Simulation summary

compound  space group  case  functional  remark  result  experiment
AgPt2Zn2Ga2  R-3m, No. 166  -  TM  doubtful: it includes the strain energy of another functional's geometry  formation energy from the elements -0.39 eV per atom  -
hcp ruthenium metal  P6_3/mmc, No. 194  -  DFT (PBEsol)  -  N(E) within ~0.2 eV of EF 0.763 states/eV per atom; Fermi-surface average of vF 6.998 10⁵ m/s; arithmetic mean of the Voigt and Reuss shear moduli 214.8 GPa; Hill-averaged Young's modulus 534.9 GPa; C11 628.1 GPa; C12 209.0 GPa  shear modulus 172 GPa, Young's modulus 413.8 GPa (hcp), C11 563 GPa (hexagonal, single crystal, 298 K), C12 188 GPa (hexagonal, single crystal, 298 K)
ordered Hg0.4Zn0.6S0.4Se0.6  R3m, No. 160  -  PET-OMat-S (machine-learned potential)  -  lowest zone-center optical phonon frequency (negative if imaginary) 22.52 cm^-1  -
BaCa2S3  Immm, No. 71  -  HSEsol  -  calculated E_gap 3.05 eV  -
wurtzite aluminium nitride  -  +1% [0001] uniaxial strain  DFT (PBEsol)  -  volume 10.5 A^3/atom  unstrained AlN (P63mc): volume 10.43 Å³/atom (diffraction)
wurtzite CdTe  P63mc  +4.5% shear strain between [11-20] and [1-100]  HSE06 hybrid DFT  -  calculated E_gap 1.44 eV  CdTe (wurtzite, P63mc): band gap 1.53 eV (nanostructure, micro-photoluminescence)
tetraphosphorus triselenide (P4Se3)  Pnma, No. 62  -  rVV10  -  lowest zone-center optical phonon frequency (negative if imaginary) 23.70 cm^-1  -
LaPbO  P4/nmm, No. 129  -  MACE-MPA-0 (machine-learned potential)  -  volume 24.2 A^3/atom  -
SrGa2B2O7  R32, No. 155  -  SevenNet-l3i5 (machine-learned potential)  -  formation energy from the elements -2.35 eV per atom  -
BeCd4SSe4  R3m  -  PET-OMat-S (machine-learned potential)  -  bulk elastic modulus 49 GPa  -
GdCuMnGe2  I-4m2  -3.6% biaxial strain in the (100) plane  HISS  without LO-TO splitting  highest phonon wavenumber at q = 0 (without LO–TO splitting) 290 cm^-1  -
β-cristobalite-type GeO2  I-42d  -1.2% uniaxial strain along [001]  HSE06+BSE  -  binding energy of the first direct exciton 1.158 eV; EX (lowest bright state) 4.872 eV; BSE refractive index at 589 nm 1.702  unstrained GeO2 (amorphous): refractive index 1.608 (at 589 nm, 293 K)
B2NP  R3m, No. 160  biaxially strained by -0.75% in the (0001) plane  SOGGA  -  volume 8.5 A^3/atom  -
Sc2CuRu  P4/mmm  -  DFT-LDA  -  volume 15.6 A^3/atom  -
NaCl-type magnesium selenide  -  -4.5% [111] uniaxial strain, lateral dimensions fixed  DFT (PBEsol)  without LO-TO splitting  highest phonon wavenumber at q = 0 (without LO–TO splitting) 217 cm^-1  -
Ag2InBO4  I-4, No. 82  -  DFT-LDA  doubtful: it includes the strain energy of another functional's geometry  formation energy from the elements -1.41 eV per atom  -
PtAu2  P-3m1, No. 164  -  OFR2  -  volume 16.4 A^3/atom  -
ordered Ga0.5Al0.5P  R3m, No. 160  biaxially strained by +1.5% in the (0001) plane  r2SCAN+D3(BJ)  -  ΔE vs. the undeformed cell 5.680 meV/atom; direction-averaged in-plane stress σip (positive for tension) 2.989 GPa  -
Rb5CuSb2  R-3m, No. 166  -  DFT (PBEsol)  -  formation energy from the elements -0.32 eV per atom  -
Ba4O3F  Pm-3m, No. 221  -  DFT (PBEsol)  -  calculated E_gap 0.00 eV  -
IrCuSn4  P4/mmm, No. 123  -  HSE06 hybrid DFT  doubtful: it includes the strain energy of another functional's geometry  formation energy from the elements -0.15 eV per atom  -
perovskite potassium magnesium trifluoride  Pm-3m, No. 221  -  AFQMC  -  bulk elastic modulus 79 GPa  bulk modulus 75.1 GPa (adiabatic)
CoPtCu  P4/nmm  -  r2SCAN-L  -  formation energy from the elements -0.06 eV per atom  -
Au4AgIn  C2/m, No. 12  +1.6% [001] uniaxial strain, lateral dimensions fixed  r2SCAN meta-GGA  -  mean nearest-neighbour (NN) spacing 2.917 Å; distance from silver to the closest atom in its first coordination shell 2.920 Å; longest center-to-vertex distance in the Ag coordination polyhedron 3.025 Å  -